First-principles data

At the PBE+D4 level, a neutral Te antisite on the Sb site (site 2 of 5) in triclinic BiSb5Se3Te6 (P1) (30-atom host supercell) shows a calculated gap between filled and empty levels of 0.000 eV.
At the PET-OMat-S (machine-learned potential) level, the (001) surface of AgAl5 (P2/m) (6.9 Å film) shows a surface energy of 0.7 J/m2.
At the PBE level, a CsCl-type CuY(110) slab (12.1 Å thin film) shows a surface energy of 1.1 J/m2.
At the PBE level, ε-Ag3Sn (Pmmn) shows a volume of 19 Å³/atom. In experiments on Ag3Sn (Pmmn), the volume is 18.49 Å³/atom (diffraction).
At the PBE level, orthorhombic PbSi3Ge4 (Amm2) shows a lattice constant a of 4.091 Å, a lattice constant b of 8.229 Å and a lattice constant c of 11.62 Å.
According to r²SCAN, tetragonal Ba4ScSbTa2O12 (P4/mmm) (remark: doubtful: it includes the strain energy of another functional's geometry) has a formation energy of -3.0 eV/atom.
At the PBE level, the (010) surface of α-ZrSi (Pnma) (3.8 Å film) shows a work function of 4.0 eV.
According to SevenNet-0+D3(BJ) (machine-learned potential), Sc4Zr3O12 (R-3) has an elastic constant C44 of 100.3 GPa and a highest zone-centre vibration of the computed cell of 717.4 cm⁻¹.
According to PBE+D3(BJ), K substituting for Rb in vacancy-ordered double perovskite Rb2TeBr6 (Fm-3m) (1 in 8) (remark: doubtful: it includes the strain energy of another functional's geometry) has a substitution energy of 0.2 eV.
At the PET-OMat-S+D3(BJ) (machine-learned potential) level, LaYV2O8 (I-4m2) shows a volume of 14 Å³/atom.
According to PBE+D3, a rhombohedral Cu3InO2(0001) slab (R-3m) (9.7 Å thin film) (remark: doubtful) has a work function of 4.7 eV.
According to LDA, a monoclinic IrRu(100) slab (C2/m) (17.5 Å thin film) has a density of states within about 0.2 eV of the Fermi level of 1.056 states/eV per atom.
According to r2SCAN+rVV10, a F-on-O substitution (3-fold site) in γ-HMnO2 (1 out of 16) (remark: doubtful) has a net spin moment of the cell of 0.085 μB and a largest spin moment on one atom of 3.650 μB.
According to PBEsol, hexagonal InTi (P-6m2) (remark: doubtful: it includes the strain energy of another functional's geometry) has a formation energy of -0.1 eV/atom.
At the PET-MAD-S 1.6 (machine-learned potential) level, a neutral Ba antisite on the Mo site in cubic MoBaO3 (vs. pure elements, 35 atoms/cell) shows a formation energy of 1.4 eV.
According to PBEsol, an orthorhombic ordered Zr0.5Ti0.5Si(100) slab (Pmn21) (5.5 Å thin film) has a mean distance to the nearest neighbour of 2.484 Å, a distance between the film's outermost nuclei of 3.884 Å and a shortest distance between two atoms of 2.382 Å.